Simulation summary

At the DFT-HSE06 level, Na6AsPS8 [Pm, monoclinic] (uniaxial strain ε = -1% along [001]) shows a computed minimum direct band gap of 3.478 eV.
At the DFT (LDA) level, YV2Ru3 [P4/mmm, tetragonal] (under an applied pressure of 3 GPa) shows a near-Fermi-level density of states (DOS, window half-width ≈ 0.2 eV) of 0.868 states/eV per atom.
At the DFT-HSE06 level, Zn5Se4Te [R3m, rhombohedral] shows a computed minimum direct band gap of 1.480 eV.
According to DFT-PBEsol, Ba4PBiSe [I4mm, tetragonal] has a mean atomic volume of 41.9 Å³ per atom.
According to DFT-r2SCAN, Sc2HfZr3Zn6 [I4mm, tetragonal] (+1% equibiaxial strain in (001)) has a strain along the (001) plane normal of -1.406 %.
According to optB88-vdW, Na2ScTiO4 [P2/m, monoclinic] (using the Na2ScCrO4 cell parameters) has a net magnetization of 0.11 μB/atom.
At the G0W0+BSE level, tetragonal CaTiO3 perovskite shows an E_b^exc of the direct-exciton ground state of 0.491 eV and a refractive index at λ = 589 nm from the Bethe–Salpeter equation of 2.438. Experiment gives CaTiO3 (perovskite, orthorhombic, Pnma) a refractive index of 2.3 (single crystal, at 589 nm, mean of the principal indices).
According to GW (G0W0@r²SCAN), COS [R3m, rhombohedral] (under an applied pressure of 1 GPa) has a computed band gap of 8.44 eV.
At the PET-OMat-S (machine-learned potential) level, TaRu2CrN4 [R3m] shows a mean atomic volume of 10.0 Å³ per atom.
According to PET-OMat-S (machine-learned potential), MnCoPt6Ni [Fmm2, orthorhombic] has a bulk modulus B of 148 GPa.
According to DFT-PBEsol, GdAgOSe [P4/nmm, tetragonal] (+4.5% equibiaxial strain in (001)) has a net magnetization of 1.75 μB/atom.
At the r²SCANh level, Ba2MgS2Br2 [I4/mmm, tetragonal] (+3.6% equibiaxial strain in (001)) shows a computed band gap of 3.83 eV.
According to AM05, Hf3Ru2Ni [I4/mmm] (I4/mmm order with 67% unlike pairs) (remark: doubtful: it includes the strain energy of another functional's geometry) has an energy relative to the P4/mmm ordering of 14.44 meV atom⁻¹.
At the RPA@r²SCAN level, CO2 [Cmce, orthorhombic] shows a relative energy E_rel (reference: Pbcn structure) of -7.72 meV atom⁻¹.
According to sX-LDA, LaAuSe [P4/nmm, tetragonal] (remark: doubtful: the gap is so narrow that the bands may be crossed or inverted) has a computed band gap of 0.02 eV.
According to DFT-r2SCAN, BaLaPSe [R3m, rhombohedral] (using the SrLaPSe cell parameters) has an effective mass of electrons of 0.35 m₀.
According to PET-MAD-S 1.6 (machine-learned potential), PbSi6C3Ge4 [R3m, rhombohedral] has a bulk modulus B of 98 GPa.
According to DFT-PBEsol, V3IrN [Pm-3m, cubic] has a crystal density of 10.25 g/cm^3, an average nearest-neighbour interatomic distance of 2.098 Å, a length of lattice vector a of 3.874 Å and an average V-site bond length (2 nearest neighbors) of 1.937 Å.
According to r²SCAN+D3(BJ), AuCl3 [P21/c, monoclinic] has a length of lattice vector a of 6.473 Å, a lattice constant b of 10.94 Å, a length of lattice vector c of 6.365 Å, a crystal density of 4.856 g/cm^3, an average nearest-neighbour interatomic distance of 2.283 Å and an interaxial angle β in the conventional cell of 113.0 deg. Measurements on it find a = 6.57, b = 11.04, c = 6.44 Å (X-ray cell quoted from Acta Cryst. 11, on the paper's own axes) and a density of 4.67 g/cm³.
At the Stillinger-Weber (force field) level, Cd2HgZnSe4 [Pm, monoclinic] shows a Voigt–Reuss–Hill shear modulus of 27.53 GPa, a Young's modulus (Voigt–Reuss–Hill average) of 71.07 GPa, a Poisson's ratio (Hill) of 0.291, a v_L (polycrystal) of 3.842 km s⁻¹, a polycrystalline transverse sound velocity of 2.087 km s⁻¹ and a Debye characteristic temperature from elastic data of 232.5 K.
According to PBEsol+D3(BJ), C6H12N2Te4 [P-1, triclinic] has a ΔH_f of 0.03 eV atom⁻¹.
According to DFT-r2SCAN, BaSnBi2 [Cmcm, orthorhombic] has a mean atomic volume of 35.3 Å³ per atom.
According to PET-OMat-S (machine-learned potential), Ti4Ru2CoCu [Amm2, orthorhombic] has a mean atomic volume of 14.3 Å³ per atom.
According to PET-OMat-S (machine-learned potential), Mn3Fe2Co [Pm, monoclinic] has a Voigt–Reuss–Hill shear modulus of 60.68 GPa, a Young's modulus (Voigt–Reuss–Hill average) of 153.2 GPa, a Poisson's ratio (Hill) of 0.262, a v_L (polycrystal) of 4.749 km s⁻¹, a polycrystalline transverse sound velocity of 2.696 km s⁻¹ and a Debye characteristic temperature from elastic data of 399.8 K.
According to r²SCAN-L, TaNbZn6 [P4/mmm, tetragonal] has a near-Fermi-level density of states (DOS, window half-width ≈ 0.2 eV) of 0.341 states/eV per atom.
According to DFT (LDA), C10Cl4N4S4 [P21/c, monoclinic] has a computed minimum direct band gap of 1.737 eV.
At the MS2 level, AlB2P2Sb [P3m1, trigonal] shows a m_h* (harmonic average over directions) of 0.314 m₀.
According to DFT-r2SCAN, Co3PtNi2 [P2/m] has a ΔH_f of -0.04 eV atom⁻¹.
At the DFT-HSE06 level, Sn3Cu2AgS8 [R-3m] (on the lattice of Ti3Cu2AgS8) shows a near-Fermi-level density of states (DOS, window half-width ≈ 0.4 eV) of 0.256 states/eV per atom.
According to r²SCAN+D3(BJ), Hf2TiS4Se2 [Cm, monoclinic] (remark: doubtful) has an effective mass of electrons of 0.73 m₀.
At the MACE-MPA-0 (machine-learned potential) level, Sn2Pb2SSe3 [P3m1, trigonal] shows a mean atomic volume of 34.9 Å³ per atom.
According to DFT-HSE06, AlN (shear strain of +1.12% between the [11-20] and [1-100] directions) has a computed minimum direct band gap of 5.617 eV, a m_h* (harmonic average over directions) of 0.673 m₀, a strain energy E_s of 0.561 meV atom⁻¹ and a shear stress σ_s of 1.489 GPa. Experimentally, unstrained AlN (P63mc) has a band gap of 6.3 eV (direct).